Simulation summary

## orthorhombic Mg3ZnS4 (Pmn21, #31)
DD-RSH-CAM with spin-orbit coupling results
theoretical band gap: 5.2 eV

## monoclinic Dy5Si2BO13 (P21/m, #11)
HSE06 results
remark: 4f levels left out
theoretical band gap: 6.4 eV

## orthorhombic CuMg2AlTe4 (Pmn21, #31)
HSE06 results
theoretical band gap: 2.6 eV

## orthorhombic Ca23PbGe4O32 (Cmmm, #65)
HSE06 results
theoretical band gap: 2.7 eV

## trigonal Sr5Ta4O15 (P-3m1, #164)
r2SCAN+rVV10 results
theoretical band gap: 3.5 eV
observed: band gap = 4.75 eV (hexagonal, powder)

## rhombohedral HoSbTe3 (R3m, #160)
HSE06 results
remark: 4f levels left out
theoretical band gap: 1.1 eV

## rhombohedral molybdenum(III) fluoride (R-3c, #167)
r2SCAN+rVV10 results
theoretical band gap: 2.5 eV

## monoclinic manganese tetraphosphide (Cc, #9)
r2SCAN results
theoretical band gap: 0.8 eV
observed: MnP4 (monoclinic 8-layer (8L), C2/c): band gap = 0.28 eV (single crystal, thermal gap, twice the resistivity activation energy, resistivity vs temperature)

## hexagonal hafnium disilicide (P6422, #181)
r2SCAN results
theoretical band gap: 0.0 eV
observed: HfSi2 (Cmcm): band gap = 0 eV (metallic, no gap)

## Nb2Mo2AlC3 (P63/mmc)
LDA results
theoretical band gap: 0.0 eV

## tetragonal Cu7MgP8N16 (I-4, #82), spin polarisation off
B3LYP results
theoretical band gap: 0.0 eV

## Ga5Sb3Te3 (Pmm2)
G0W0 with spin-orbit coupling results
theoretical band gap: 0.8 eV

## rhombohedral CuGePS (R3m, #160)
HSE06 results
theoretical band gap: 0.7 eV

## orthorhombic Sc5Ge2Se2 (Cmce, #64)
r2SCAN+rVV10 results
theoretical band gap: 0.0 eV

## rhombohedral Cu3ScSe3 (R-3, #148)
r2SCAN+rVV10 results
theoretical band gap: 1.0 eV

## perovskite calcium titanium trioxide (Pnma, #62)
DD-r2SCANH results
theoretical band gap: 4.3 eV
observed: band gap = 3.5 eV (orthorhombic perovskite)

## tetragonal NbMn2Pd9 (P4/mmm, #123)
r2SCAN results
theoretical band gap: 0.0 eV

## cubic Nd2MgSe4 (Fd-3m, #227)
HSE06 results
remark: 4f levels left out
theoretical band gap: 1.8 eV

## hexagonal Hf3V2Ge3 (P63/mcm, #193)
r2SCAN results
theoretical band gap: 0.0 eV

## monoclinic AgCrP2Se6 (C2/c, #15)
HSE06 results
theoretical band gap: 1.5 eV

## DyBiSe3 (R3m)
an optimally tuned hybrid results
remark: 4f levels left out
theoretical band gap: 1.5 eV

## rhombohedral BiAl(BO3)2 (R-3, #148)
HSE06 results
theoretical band gap: 5.6 eV

## hexagonal ScTi (P-6m2, #187), spin polarisation off
r2SCAN+rVV10 results
theoretical band gap: 0.0 eV

## Ag15AuSn8Te16Se8 (P1)
HSE06 results
theoretical band gap: 0.5 eV